DFT results

orthorhombic PdSi, -3% biaxial strain parallel to (001) by r2SCAN+SOC → volume 14.3 Å³/atom [experimental value: unstrained PdSi (Pnma): volume 14.65 Å³/atom (diffraction)]
monoclinic SrH2PbO2BrCl (Cm, #8), +3% [100] uniaxial strain by MS0 → volume 19.3 Å³/atom
rhombohedral In7P3As4 (R3m, #160) by r2SCAN → volume 27.3 Å³/atom
hexagonal Mn2Ge (P6_3/mmc, #194), -0.5% biaxial strain parallel to (0001) by rev-vdW-DF2 → volume 12.4 Å³/atom
triclinic AlInGa2S4Se2 (P1, #1), +2.4% [010] uniaxial strain by PBEsol → volume 23.6 Å³/atom
tetragonal Sc3Zr (P4/mmm, #123) by PBEsol → volume 23.1 Å³/atom
Ba2ZnAsP (Ima2) by r2SCAN → volume 29.7 Å³/atom
trigonal ordered Ga0.125Al0.875As (P3m1, #156) by r2SCAN+rVV10 → volume 22.7 Å³/atom